Simulation summary

Formula & Symmetry & System & Functional & Remark & Result & observed \\
\hline
LaMoN3 & P2_1/m, no. 11 & -1% biaxial strain in the (001) plane & hybrid DFT (HSE06) & - & computed lowest direct bandgap 2.333 eV & - \\
Al8P5As3 & Amm2, no. 38 & Amm2 order with 38% unlike pairs & HISS & - & computed lowest direct bandgap 2.466 eV & - \\
CsHTe & P21/m & - & hybrid DFT (HSE06) & - & computed lowest direct bandgap 3.387 eV; hole conductivity effective mass (directional harmonic mean) 0.850 m0 & - \\
KNa4I5 & Immm & - & DFT (PBEsol) & - & computed lowest direct bandgap 3.538 eV & - \\
Rb2Cd2AsBi & P4mm, no. 99 & - & hybrid DFT (HSE06) & - & computed lowest direct bandgap 0.387 eV & - \\
lead thiosilicate & Ama2, no. 40 & - & DFT (r2SCAN) & - & computed lowest direct bandgap 2.131 eV & - \\
YGaN2 & P3m1, no. 156 & at 3 GPa & hybrid DFT (HSE06) & - & computed lowest direct bandgap 2.397 eV & - \\
Ge2H6O2S & Cmcm, no. 63 & -2.25% uniaxial strain along [010] & GW (G0W0@HSE06) & - & computed lowest direct bandgap 5.764 eV & - \\
C6H18Si2S & C2/c & - & r2SCAN+D3(BJ) & - & computed lowest direct bandgap 5.279 eV & - \\
coesite (silica) & - & -1.6% uniaxial strain along [001] & DFT (r2SCAN) & doubtful: a label or description may not fit the structure that was computed & computed lowest direct bandgap 6.760 eV & unstrained SiO2 (P42/mnm): optical gap = 8.75 eV (single crystal, 290 K, optical absorption threshold) \\
C5H5F3Zr & P2_1/m, no. 11 & at 1.5 GPa & M06-2X & - & computed lowest direct bandgap 8.202 eV & - \\
Na2CdBr4 & Cmmm, no. 65 & -2.25% uniaxial strain along [001] & mTASK & - & computed lowest direct bandgap 5.353 eV & - \\
Pb3SeTe2 & P-3m1, no. 164 & - & hybrid DFT (HSE06) & - & computed lowest direct bandgap 1.085 eV & - \\
C5H5Cl3Zr & P21/m & at 1.5 GPa & M06-2X & - & computed lowest direct bandgap 7.234 eV & - \\
C6H5ClN2O2 & Pc & at 2 GPa & HSE06+D3(BJ) & - & computed lowest direct bandgap 2.295 eV & - \\
GeSi4 & Imm2 & - & hybrid DFT (HSE06) & - & computed lowest direct bandgap 1.403 eV & - \\